Within HSE06@PBE, magnesium orthosilicate (space group P-3m1) (under uniaxial strain of +2% in the [0001] direction, other dimensions fixed) is found to have a calculated min. direct gap of 6.399 eV. Experiment gives unstrained Mg2SiO4 (forsterite, Pnma) a band gap of 8.7 eV (300 K, normal-incidence specular reflectance).

zirconia (space group Fm-3m) (lattice parameters set to CeO2 values) was studied in DFT (PBE), where its frequency of the lowest Γ-point optical mode (negative values denote imaginary frequencies) equals -163.2 cm⁻¹, its ε_∞ (isotropic average) equals 6.303, its long-wavelength index of refraction (isotropic average) equals 2.511 and its double refraction (n_e − n_o) equals 0.000. In the lab, unstrained ZrO2 (phase not stated) shows a refractive index of 2.1 (at 633 nm) and a size of the birefringence of 0.07. In the lab, unstrained ZrO2 (tetragonal, P42/nmc) shows an electronic permittivity of 4.9 (average over directions).

Co3NiSi8 (cobalt nickel silicide) (space group R-3m) (-2% [1-100] uniaxial strain) was studied in PET-OMAD-S (machine-learned potential), where its E_strain equals 3.573 meV/atom and its uniaxial stress (+ tensile, − compressive) equals -4.492 GPa.

Within MACE-MPA-0 (machine-learned potential), B4Al2Sb2PN3 (space group Pm) is found to have a ΔE_f of -0.2 eV/atom.

Cs2Pb2Cl3I3 (space group P-4m2) was studied in MACE-MPA-0 (machine-learned potential), where its frequency of the lowest Γ-point optical mode (negative values denote imaginary frequencies) equals -88.74 cm⁻¹.

Ga4Al2P3Sb3 (space group P-4m2) (+2.4% [110] uniaxial strain) was studied in DFT (PBE) (remark: doubtful: the gap is so narrow that the bands may be inverted), where its m_e* equals 0.05 m_e.

titanium disulfide (space group P-3m1) (lattice parameters set to TiSe2 values) was studied in r²SCAN+rVV10, where its calculated min. direct gap equals 0.754 eV.

SiSn (space group F-43m) was studied in GFN1-xTB (tight binding) (remark: without LO-TO splitting), where its highest optical phonon frequency at Γ equals 360 cm⁻¹.

Within HSE06@PBE, α-quartz germanium dioxide (space group P3_121) (under biaxial strain of -1.2% in the (0001) plane) is found to have a calculated band-gap energy of 5.3 eV. As measured, unstrained GeO2 (hexagonal, quartz type, P3121) has a band gap of 6.6 eV.

Within DFT (PBEsol), nickel monosilicide (space group P4/mmm) is found to have a density of electronic states g(E) within roughly 0.2 eV on either side of the Fermi level of 0.384 states/eV per atom.

NiSnSe (nickel tin selenide) (space group P2_13) (lattice parameters set to PtSnSe values) was studied in vdW-DF-cx, where its density of electronic states g(E) within roughly 0.4 eV on either side of the Fermi level equals 0.503 states/eV per atom.

Within DFT (LDA), an atomically thin sheet of TiSnS2Se2 (in-plane ε_xx = ε_yy = +0.5%) is found to have a mean nearest-neighbour (NN) spacing of 2.482 angstrom, a vertical height h between the lowest and highest atoms of 3.147 angstrom, a shortest Se–neighbor distance in the first coordination shell of 2.544 angstrom and a longest Se–neighbour distance in the first coordination sphere of 2.712 angstrom.

Within DFT (r2SCAN), In2GaAlAs4 (indium gallium aluminum arsenide) (space group P-4m2) (lattice parameters set to In2GaAlSb4 values) is found to have a mean nearest-neighbour (NN) spacing of 2.720 angstrom and an average distance from the As site to its 4 nearest neighbors of 2.754 angstrom.

Within DFT (PBEsol), a sheet of InGaS2 (-2% biaxial strain in its plane) (remark: doubtful) is found to have a m_e* of 0.23 m_e.

Within PET-OMAD-S (machine-learned potential), thenardite (sodium sulfate) (space group Fddd) (under biaxial strain of +3% in the (001) plane) is found to have a volume of 13 A^3/atom. Experimentally, unstrained Na2SO4 (Fddd) has a volume of 12.67 Å³/atom (diffraction).

SiO2 (space group Cc) was studied in MACE-MPA-0 (machine-learned potential), where its volume equals 16 A^3/atom. In the lab, it shows a volume of 14.74 Å³/atom (diffraction).